DFT results

When NaLiSb2F12 in R-3m is calculated with PET-MAD-S 1.6+D3(BJ) (machine-learned potential) (remark: without LO-TO splitting), the highest Γ-point phonon frequency is 709 cm-1.

When ordered HgSe0.25Te0.75 in P-43m (-3.6% strain along the [111] axis, no transverse cell relaxation) is calculated with Stillinger-Weber (force field) (remark: without LO-TO splitting), the highest Γ-point phonon frequency is 205 cm-1.

We ran PET-OMat-S (machine-learned potential) on ordered Sc0.5In0.5N in R-3m (-3.6% biaxial (0001) strain at constant perpendicular cell length) (remark: without LO-TO splitting) and found that its highest Γ-point phonon frequency is 610 cm-1.

We ran PET-OMat-S (machine-learned potential) on ordered InP0.5Sb0.5 in R3m (remark: without LO-TO splitting) and found that its highest Γ-point phonon frequency is 277 cm-1.

We ran SevenNet-l3i5 (machine-learned potential) on Pb3Zr2SnO9 in Amm2 (remark: without LO-TO splitting) and found that its highest Γ-point phonon frequency is 711 cm-1.

When thortveitite-type indium disilicate is calculated with PBEsol (remark: without LO-TO splitting), the highest Γ-point phonon frequency is 1131 cm-1. Experiment gives it a highest zone-centre phonon of 1175 cm⁻¹ (infrared spectroscopy).

We ran PET-OMAD-S+D3(BJ) (machine-learned potential) on CdHg2Zn2Te5 in Imm2 (uniaxial strain ε = +1.5% along [100]) (remark: without LO-TO splitting) and found that its highest Γ-point phonon frequency is 189 cm-1.

When silver sulphide in Pn-3m is calculated with WC (remark: without LO-TO splitting), the highest Γ-point phonon frequency is 385 cm-1.

When GaAl2N3 in P3m1 is calculated with PBEsol (remark: without LO-TO splitting), the highest Γ-point phonon frequency is 773 cm-1.

We ran PET-MAD-S 1.6 (machine-learned potential) on Pt5SbPb in P4/mmm (remark: without LO-TO splitting) and found that its highest Γ-point phonon frequency is 162 cm-1.

When t-zirconium dioxide (+3.6% biaxial (001) strain at constant perpendicular cell length) is calculated with rigid-ion Morse (force field) (remark: doubtful; without LO-TO splitting), the highest Γ-point phonon frequency is 702 cm-1. In experiments on unstrained ZrO2 (tetragonal, P42/nmc), the highest zone-centre phonon is 648 cm⁻¹ (powder, Raman spectroscopy).

When 2H-SiC in P63mc (+1.5% biaxial strain in the (0001) plane) is calculated with Vashishta (force field) (remark: without LO-TO splitting), the highest Γ-point phonon frequency is 993 cm-1. Experimentally, unstrained SiC (3-layer polytype, F-43m) has a highest zone-centre phonon of 795 cm⁻¹ (Raman).

When TiVC2 in Pmmm is calculated with PBEsol (remark: without LO-TO splitting), the highest Γ-point phonon frequency is 680 cm-1.

We ran MACE-MPA-0 (machine-learned potential) on K2LaLuS4 in C2/m (remark: without LO-TO splitting) and found that its highest Γ-point phonon frequency is 259 cm-1.

When Ba3Hf3Al2 in P-4m2 is calculated with PET-MAD-S 1.6 (machine-learned potential) (remark: without LO-TO splitting), the highest Γ-point phonon frequency is 228 cm-1.

When lanthanum tantalate in P-4m2 (cell parameters taken from YTaO4) is calculated with SevenNet-0 (machine-learned potential) (remark: doubtful; without LO-TO splitting), the highest Γ-point phonon frequency is 706 cm-1. In the lab, unstrained LaTaO4 (P21/c) shows a highest zone-centre phonon of 832 cm⁻¹ (polycrystal, 97.5% dense, infrared reflectivity fit).

We ran PET-OMat-S (machine-learned potential) on a sheet of In2TeSe (+1.5% biaxial strain in its plane) (remark: without LO-TO splitting) and found that its highest Γ-point phonon frequency is 196 cm-1.

When MnSe in P63/mmc (+0.5% uniaxial strain along [0001]) is calculated with PBEsol (remark: without LO-TO splitting), the highest Γ-point phonon frequency is 194 cm-1.

We ran PBEsol on rock-salt lanthanum monoselenide in Fm-3m (remark: without LO-TO splitting) and found that its highest Γ-point phonon frequency is 188 cm-1.

When ordered Sn0.75Si0.25C in P-43m ((001) in-plane biaxial strain of -1.2%) is calculated with PBE (remark: without LO-TO splitting), the highest Γ-point phonon frequency is 686 cm-1.

We ran SevenNet-l3i5+D3(BJ) (machine-learned potential) on In2SeS in R3m (remark: without LO-TO splitting) and found that its highest Γ-point phonon frequency is 263 cm-1.

We ran rigid-ion Morse (force field) on aluminum oxide in R3m (-3% biaxial (0001) strain at constant perpendicular cell length) (remark: without LO-TO splitting) and found that its highest Γ-point phonon frequency is 919 cm-1. Experiment gives unstrained Al2O3 (corundum, R-3c) a highest zone-centre phonon of 751 cm⁻¹ (ceramic, Raman backscattering).

We ran PBE on ordered AlP0.5As0.5 in P3m1 (cell parameters taken from Ga2PAs) (remark: without LO-TO splitting) and found that its highest Γ-point phonon frequency is 401 cm-1.

We ran MACE-MPA-0 (machine-learned potential) on ZnTiTeO6 in Cm (remark: without LO-TO splitting) and found that its highest Γ-point phonon frequency is 834 cm-1.